With r2SCAN, we obtain for Al2SnTe (space group I-42d, No. 122) a ρ_calc of 4.11 g/cm³, a ΔE vs. competing phases of 78 meV/atom and a cohesive energy of 3.33 eV atom⁻¹.
With r2SCAN+rVV10, we obtain for the (001) facet of AgHg2GaTe4 (space group I-42m, No. 121) a surface energy γ of 0.25 J/m^2.
With r2SCAN with the gap of HSE06, with independent particles, we obtain for CaPbZr2O6 (space group P1, No. 1) an optical constant k of the film at 532 nm of 0.00 and a real part of the film's complex refractive index at 532 nm of 2.23.
With r2SCAN+U+V (U and V by linear response), we obtain for BaCuZnF7 (space group P21/c) (element: Cu) a largest atomic magnetic moment from r²SCAN+U+V of 1.23 μB.
With r2SCAN, we obtain for the (421) surface of Pd4Cu3 (space group C2/m) a surface energy γ of 1.65 J/m^2.
Calculations on Pr3GaSe2 (space group Immm) with r2SCAN yield a ρ_calc of 6.40 g/cm³, a ΔE vs. competing phases of 13 meV/atom and a DOS at the Fermi level of 0.25 per eV per atom.
Calculations on Au3GeP7 (space group P21/m, No. 11) with Boltzmann equation in the hybrid HSE06 yield a ratio of coherences' conductivity κ_C to total lattice thermal conductivity at 300 K (Boltzmann equation, HSE06) of 6.67 % and a mean relative phonon linewidth at 300 K (HSE06) of 2.1 %.
With r2SCAN, we obtain for the (10-10) surface of TiCrAs2 (space group P-3m1) a surface energy γ of 1.19 J/m^2.
With PBEsol, we obtain for Ni3RhGa4 (space group P4/mmm, No. 123) an average volume per atom of 12.3 A^3/atom.
With r2SCAN, we obtain for Y3AlO6 (space group Cmc21) an E_f of -3.75 eV atom⁻¹.
With r2SCAN, we obtain for zircon-type lutetium arsenate an average volume per atom of 12.7 A^3/atom. Experimentally, it has a volume of 12.53 Å³/atom (diffraction).
Calculations on Nb2PdS6 (space group C2/m, No. 12) with r2SCAN+rVV10 yield an elastic shear modulus of 27 GPa and a Young's modulus of 68 GPa.
Calculations on CsBSe3 (space group P21/c) with DD-RSH-CAM with spin-orbit coupling yield an offset of the lowest direct gap above the band gap calculated with DD-RSH-CAM of 0.11 eV.
With r2SCAN, we obtain for BaAg4Ge2 (space group Cmmm, No. 65) a relative spread of the superconducting gap over the Fermi surface (r2SCAN, with any SOC correction) of 35 %, a clean-limit λ_L (r2SCAN, SOC-corrected where applicable) of 48 nm, an intrinsic coherence length ξ_0 (r²SCAN, SOC-corrected where applicable) of 519 nm, a λ_ep⟨(ħω)²⟩ in r²SCAN, including any correction for spin–orbit coupling of 84 meV², an Allen-Dynes logarithmic average frequency ω_ln (r2SCAN, any SOC correction included) of 9.1 meV and a defect-free depairing current density j_dp of 8.4 MA/cm².
With Boltzmann equation in r2SCAN, we obtain for SrMg14ZnO16 (space group P4/mmm, No. 123) a mean relative phonon linewidth at 300 K (BTE, r2SCAN) of 9.85 %.
Calculations on Zr6PdZn (space group Pm-3, No. 200) with PBEsol with the coupling to phonons yield an electronic heat capacity coefficient γ_el of 49.53 mJ/(mol K²).